La2TaNbO8 in P2, +1.5% shear strain between [100] and [010] | AM05 | calculated VBM–CBM gap: 3.5 eV
C6Cl2N2S4 in P21/c, at 8 GPa | mBEEF | calculated VBM–CBM gap: 0.4 eV
In3GaTeS3 in Pm, +0.5% biaxial strain in the (001) plane | HSE | calculated VBM–CBM gap: 1.8 eV
mercury(II) oxide (HgO) in P6_3mc | MS-PBEl | calculated VBM–CBM gap: 0.0 eV; vs experiment: HgO (Pnma): band gap 1.9 eV (powder)
Ba2Cu2Cd2Te5 in C2/m | HSE | calculated VBM–CBM gap: 1.6 eV
Nb2Ru3Sn2 in R3m | mTASK | calculated VBM–CBM gap: 0.4 eV
WMoAs2Br2 in P3m1, -1% biaxial strain in the (0001) plane | evGW0@PBEsol | calculated VBM–CBM gap: 0.9 eV
MnSn6 in Cmcm, at 3 GPa | PBEsol+DMFT | calculated VBM–CBM gap: 0.0 eV